DFT results

Calculations on CoPdGe in P4/nmm, #129 with r²SCAN yield a crystal density of 9.717 g/cc, an average nearest-neighbour interatomic distance of 2.400 Å, a length of lattice vector a of 3.593 Å, a c of 6.300 Å and a ⟨d⟩ from the Co site to its 12 NNs of 2.606 Å.
Calculations on TaGeSi in P4/mmm, #123 with PBEsol yield a crystal density of 10.27 g/cc, an average nearest-neighbour interatomic distance of 2.708 Å, a length of lattice vector a of 3.312 Å, a c of 8.307 Å and a ⟨d⟩ from the Ta site to its 10 NNs of 2.729 Å.
Calculations on Pd2InAs in Pmn21 with LDA yield a crystal density of 9.817 g/cc, an average nearest-neighbour interatomic distance of 2.557 Å, a length of lattice vector a of 3.544 Å, a b lattice parameter of 6.184 Å, a c of 6.215 Å and a ⟨d⟩ from the Pd site to its 9 NNs of 2.724 Å.
With rev-vdW-DF2, we obtain for Ta2Mo2SSe7 in P3m1, #156 a crystal density of 7.508 g/cc, an average nearest-neighbour interatomic distance of 2.551 Å, a length of lattice vector a of 3.362 Å and a ⟨d⟩ from the Ta site to its 6 NNs of 2.562 Å.
Calculations on Ni3AgIn2 in I4mm, #107 with PBEsol yield a crystal density of 9.175 g/cc, an average nearest-neighbour interatomic distance of 2.539 Å, a length of lattice vector a of 3.864 Å, a c of 12.45 Å and a ⟨d⟩ from the Ag site to its 9 NNs of 2.675 Å.
Calculations on MnFeRuNi5 in Pmm2, #25 with PBEsol yield a crystal density of 9.499 g/cc, an average nearest-neighbour interatomic distance of 2.466 Å, a length of lattice vector a of 3.524 Å, a b lattice parameter of 3.582 Å, a c of 6.999 Å and a ⟨d⟩ from the Ru site to its 12 NNs of 2.516 Å.
Calculations on SnWS3Se in P3m1, #156 with r2SCAN+D3(BJ) yield a crystal density of 6.377 g/cc, an average nearest-neighbour interatomic distance of 2.518 Å, a length of lattice vector a of 3.403 Å, a c of 12.40 Å and a ⟨d⟩ from the W site to its 6 NNs of 2.508 Å.
With PBE, we obtain for Y2BiAlO6 in Fm-3m, #225 a crystal density of 6.268 g/cc, an average nearest-neighbour interatomic distance of 2.096 Å, a length of lattice vector a of 8.144 Å and a ⟨d⟩ from the Bi site to its 6 NNs of 2.220 Å.
Calculations on rocksalt PbTe ((001) in-plane biaxial strain of -1%) with PBEsol yield a crystal density of 8.475 g/cc, an average nearest-neighbour interatomic distance of 3.190 Å, a shortest Te–neighbor distance in the first coordination shell of 3.190 Å, a d_max from Te to its first coordination shell of 3.224 Å and a lattice strain Δd/d_0 of the (001) planes of 0.071 %. Measurements on unstrained PbTe (cubic, Fm-3m) find a density of 8219 kg/m³ (300 K).
Calculations on Pb3Ge2Sn in P3m1 with PBE yield a crystal density of 6.954 g/cc, an average nearest-neighbour interatomic distance of 2.803 Å, a length of lattice vector a of 4.590 Å, a c of 11.59 Å and a ⟨d⟩ from the Pb site to its 4 NNs of 2.896 Å.
Calculations on zincblende GaN (under uniaxial strain of +1.6% in the [001] direction) with PBE yield a crystal density of 5.876 g/cc, an average nearest-neighbour interatomic distance of 1.974 Å, a shortest Ga–neighbor distance in the first coordination shell of 1.974 Å, a d_max from Ga to its first coordination shell of 1.974 Å and an average lateral strain of -0.529 %. In experiments on unstrained GaN (zinc blende, F-43m), the density is 6.02 g/cm³ (300 K, X-ray density).
With PBEsol, we obtain for ZrTi3O8 in C222, #21 a crystal density of 4.162 g/cc, an average nearest-neighbour interatomic distance of 1.938 Å, a length of lattice vector a of 5.405 Å, a b lattice parameter of 9.894 Å, a c of 5.414 Å and a ⟨d⟩ from the Zr site to its 6 NNs of 2.065 Å.
With PBE+D3(BJ), we obtain for CuSnO2 in P4mm, #99 a crystal density of 5.894 g/cc, an average nearest-neighbour interatomic distance of 2.034 Å, a length of lattice vector a of 3.858 Å, a c of 4.056 Å and a ⟨d⟩ from the Cu site to its 4 NNs of 1.959 Å.
Calculations on Pb2ScNbO6 in P4/mmm with PBEsol yield a crystal density of 8.135 g/cc, an average nearest-neighbour interatomic distance of 2.133 Å, a length of lattice vector a of 4.037 Å, a c of 8.118 Å and a ⟨d⟩ from the Pb site to its 12 NNs of 2.869 Å.
With r²SCAN, we obtain for ScCdGe in P63mc a crystal density of 6.447 g/cc, an average nearest-neighbour interatomic distance of 2.810 Å, a length of lattice vector a of 4.614 Å, a c of 6.426 Å and a ⟨d⟩ from the Cd site to its 7 NNs of 2.917 Å.
Calculations on Cd6S5Se in P3m1, #156 with PBE yield a crystal density of 4.777 g/cc, an average nearest-neighbour interatomic distance of 2.570 Å, a length of lattice vector a of 4.215 Å, a c of 20.65 Å and a ⟨d⟩ from the Cd site to its 4 NNs of 2.582 Å.
Calculations on willemite-II Si3N4 in I-43d with PBEsol yield a crystal density of 3.462 g/cc, an average nearest-neighbour interatomic distance of 1.748 Å, a length of lattice vector a of 6.457 Å and a ⟨d⟩ from the Si site to its 8 NNs of 2.384 Å. In the lab, Si3N4 (amorphous) shows a density of 3.1 g/cm³ (298 K).
Calculations on C5Ge3Si2 in Cm, #8 with PBE yield a crystal density of 4.704 g/cc, an average nearest-neighbour interatomic distance of 1.835 Å, a length of lattice vector a of 10.64 Å, a b lattice parameter of 3.200 Å, a c of 7.892 Å and a cell angle beta (conventional cell) of 118.6 °.
Calculations on PdFeZn2 in P4/mmm with PBE yield a crystal density of 8.892 g/cc, an average nearest-neighbour interatomic distance of 2.632 Å, a length of lattice vector a of 2.780 Å, a c of 7.080 Å and a ⟨d⟩ from the Fe site to its 8 NNs of 2.618 Å.
Calculations on Pd2RuPtGe4 in Pm with PBEsol yield a crystal density of 10.63 g/cc, an average nearest-neighbour interatomic distance of 2.462 Å, a length of lattice vector a of 5.615 Å, a b lattice parameter of 3.556 Å, a c of 6.254 Å and a cell angle beta (conventional cell) of 90.15 °.
With PBEsol, we obtain for Cu2CdWO4 in I4mm, #107 (P = 16 GPa) a crystal density of 8.946 g/cc, a shortest W–neighbor distance in the first coordination shell of 1.862 Å, a d_max from W to its first coordination shell of 1.862 Å and a relative volume change of -28.86 %.
With r²SCAN, we obtain for ThBi in Pm-3m, #221 a crystal density of 11.98 g/cc, an average nearest-neighbour interatomic distance of 3.411 Å, a length of lattice vector a of 3.939 Å and a ⟨d⟩ from the Bi site to its 8 NNs of 3.411 Å. In the lab, it shows a = 3.909 Å (quoted from Borzone et al.).
Calculations on BaPbSn2O6 in P4/mmm, #123 with r²SCAN yield a crystal density of 8.146 g/cc, an average nearest-neighbour interatomic distance of 2.216 Å, a length of lattice vector a of 4.105 Å, a c of 8.201 Å and a ⟨d⟩ from the Pb site to its 12 NNs of 2.890 Å.
Calculations on LiInPb2O6 in Pmm2, #25 with PBEsol yield a crystal density of 6.992 g/cc, an average nearest-neighbour interatomic distance of 2.073 Å, a length of lattice vector a of 3.480 Å, a b lattice parameter of 8.294 Å, a c of 5.201 Å and a ⟨d⟩ from the Pb site to its 5 NNs of 2.132 Å.
Calculations on Zn2SSe in P4/mmm, #123 with PBEsol yield a crystal density of 5.858 g/cc, an average nearest-neighbour interatomic distance of 2.574 Å, a length of lattice vector a of 3.641 Å, a c of 5.171 Å and a ⟨d⟩ from the Zn site to its 6 NNs of 2.578 Å.
Calculations on M'-LuTaO4 in P2/c, #13 (P = 5 GPa) with r²SCAN yield a crystal density of 10.03 g/cc, an average nearest-neighbour interatomic distance of 1.963 Å and a shortest distance between tantalum and a neighbouring atom of 1.868 Å. In the lab, LuTaO4 (phase not stated) at ambient pressure shows a density of 9.75 g/cm³.
Calculations on BaCaZr2O6 in Pm, #6 with PBEsol yield a crystal density of 5.251 g/cc, an average nearest-neighbour interatomic distance of 2.151 Å, a length of lattice vector a of 4.206 Å, a b lattice parameter of 5.856 Å, a c of 5.852 Å and a cell angle beta (conventional cell) of 90.75 °.
Calculations on Ga4NPAs2 in Pmm2, #25 with PBE+D3(BJ) yield a crystal density of 4.975 g/cc, an average nearest-neighbour interatomic distance of 2.159 Å, a length of lattice vector a of 3.855 Å, a b lattice parameter of 5.993 Å, a c of 6.843 Å and a mean first-shell distance at the Ga site of 2.177 Å.
With PBE, we obtain for rock-salt NaF in Fm-3m a crystal density of 2.699 g/cc, an average nearest-neighbour interatomic distance of 2.346 Å, a length of lattice vector a of 4.693 Å and a ⟨d⟩ from the F site to its 6 NNs of 2.346 Å. When it is measured, the density is 2.8 g/cm³ (villiaumite, from specific gravity) and a = 4.615 Å (rock salt, X-ray diffraction).
With r²SCAN, we obtain for CoSnF6 in Fm-3m, #225 a crystal density of 3.837 g/cc, an average nearest-neighbour interatomic distance of 1.973 Å, a length of lattice vector a of 7.963 Å and a ⟨d⟩ from the Sn site to its 6 NNs of 1.967 Å.
Calculations on CrGa2O4 in Fd-3m, #227 with PBE (remark: not the ground state) yield a crystal density of 5.449 g/cc, an average nearest-neighbour interatomic distance of 2.033 Å, a length of lattice vector a of 8.540 Å and a ⟨d⟩ from the Cr site to its 4 NNs of 2.033 Å.
Calculations on Ge9C in R3m, #160 with PBEsol yield a crystal density of 5.352 g/cc, an average nearest-neighbour interatomic distance of 2.313 Å, a length of lattice vector a of 3.876 Å, a c of 47.62 Å and a ⟨d⟩ from the C site to its 4 NNs of 2.222 Å.